Task: estimate the MACE-MPA-0 (machine-learned potential) result for BiAlS₃ [#11].
Answer: lowest optical phonon at the zone centre (negative if imaginary) 44.35 cm⁻¹

Task: estimate the DFT-PBEsol result for CsLiHgF₆ [#156] (remark: without LO-TO splitting).
Answer: top optical phonon 470 cm⁻¹

Task: estimate the DFT-PBEsol result for ScBiSe3 [P21/m].
Answer: bulk modulus 29 GPa

Task: estimate the DFT-PBEsol result for PbSnSeTe [R3m].
Answer: volume 30 Å³ per atom

Task: estimate the hybrid DFT (HSE06) result for FeCo4Pd [P3m1] (on the lattice of FeCo4Ni).
Answer: net moment 1.9 μB per atom

Q: What does PET-OMAD-S (machine-learned potential) give for Ti₄NiPt₃Ge₄ [#215]?
A: The volume is 17 Å³ per atom.

Task: estimate the PET-OMAD-S (machine-learned potential) result for anatase TiO₂ [#141] (-0.8% strain applied along the [001] axis) (remark: without LO-TO splitting).
Answer: top optical phonon 609 cm⁻¹
In experiments on unstrained TiO2 (anatase, I41/amd), the highest zone-centre phonon is 639 cm⁻¹ (powder, Raman).

Q: What does PBEsol+D3(BJ) give for rhombohedral LaAlO3 [R-3c] (-1.5% biaxial strain in the (0001) plane)?
A: The volume is 10 Å³ per atom.
In experiments on unstrained LaAlO3 (R-3c), the volume is 11.05 Å³/atom (diffraction).